DFT results

HSEsol predicts that Hf2 N2 O1 (#12) has a calculated minimum direct band gap of 3.342 eV.

PBEsol predicts that Cd2 S1 Se1 (#160) (+3% biaxial strain in the (0001) plane) has a calculated minimum direct band gap of 0.559 eV.

HSE06@PBE gives LiAgTa2O6 (lithium silver tantalum oxide) (#146) (-3% biaxial strain in the (0001) plane) a calculated minimum direct band gap of 4.155 eV.

PBE predicts that In2GaAl5N8 (indium gallium aluminum nitride) (#156) has a calculated minimum direct band gap of 0.916 eV.

HSE06@PBE gives Cd2ZnCl6 (C2/m) (+1.6% biaxial strain in the (010) plane) a calculated minimum direct band gap of 5.040 eV.

HSE06@PBE predicts that MgSn3Cd2O6 (P4mm) (at 3 GPa) has a calculated minimum direct band gap of 1.495 eV.

LDA gives Ge1 N4 O2 Si2 Ti1 (#1) (+2.4% uniaxial strain along [010]) a calculated minimum direct band gap of 2.696 eV.

PBE predicts that InAl5N6 (indium aluminum nitride) (#146) has a calculated minimum direct band gap of 2.829 eV.

PBE predicts that tetragonal barium carbide has a calculated minimum direct band gap of 2.310 eV.

Experimentally, In0.5Ga1.5O3 (alloy, monoclinic beta-Ga2O3 type (dominant), C2/m) has a band gap of 4.55 eV (film). HSE06@PBE predicts that InGa3O6 (indium gallium oxide) (#8) (+4.5% biaxial strain in the (001) plane, other dimensions held) has a calculated minimum direct band gap of 2.520 eV.

In the lab, SiO2 (P42/mnm) shows an optical gap of 8.75 eV (single crystal, 290 K, optical absorption threshold). PBE0 gives α-quartz silica a calculated minimum direct band gap of 8.727 eV.

HSE06@PBE predicts that Bi1 Ca6 Cl6 P1 (#123) has a calculated minimum direct band gap of 2.729 eV.

PBE+U predicts that Bi2ScAlO6 (bismuth scandium aluminum oxide) (#146) has a calculated minimum direct band gap of 2.985 eV.

PBEsol gives InAl7N8 (P4/mmm) a calculated minimum direct band gap of 3.600 eV.

HSE06@PBE predicts that F1 Hf1 N1 (#2) (+2% biaxial strain in the (001) plane) has a calculated minimum direct band gap of 4.208 eV.

HSE06 gives Sr3Hf2O7 (strontium hafnium oxide) (#139) (on the lattice of Sr3Ti2O7) a calculated minimum direct band gap of 5.621 eV.

Experimentally, unstrained CdTe (zincblende, F-43m) has a band gap of 1.56 eV (300 K). PBE0 gives zinc-blende CdTe (F-43m) (+2.4% uniaxial strain along [110]) a calculated minimum direct band gap of 1.876 eV.

Experimentally, HfO2 (monoclinic, P21/c) at ambient pressure has a smallest direct gap of 5.61 eV (powder, 300 K, diffuse reflectance). HSEsol predicts that cubic HfO2 (Fm-3m) (at 4 GPa) has a calculated minimum direct band gap of 5.339 eV.

When AlN (F-43m) is measured, the smallest direct gap is 5.93 eV (film, spectroscopic ellipsometry). r2SCAN0 predicts that aluminum nitride (#187) has a calculated minimum direct band gap of 4.006 eV.

When unstrained MoSe2 (P63/mmc) is measured, the smallest direct gap is 1.42 eV (bulk). rev-vdW-DF2 gives 3R-molybdenum diselenide (+1.5% biaxial strain in the (0001) plane, other dimensions held) a calculated minimum direct band gap of 1.302 eV.

PW91 predicts that Ge1 O6 Si2 (#21) (at 3 GPa) has a calculated minimum direct band gap of 4.817 eV.

r2SCAN gives a 2D form of Hf2SnTiS8 (hafnium tin titanium sulfide) a calculated minimum direct band gap of 0.940 eV.

PW91 predicts that GaAlN2 (gallium aluminum nitride) (#26) (-2% uniaxial strain along [010]) has a calculated minimum direct band gap of 3.058 eV.

PBE0@PBE gives Li2AgAlN2 (Pmn21) (at 6 GPa) a calculated minimum direct band gap of 2.057 eV.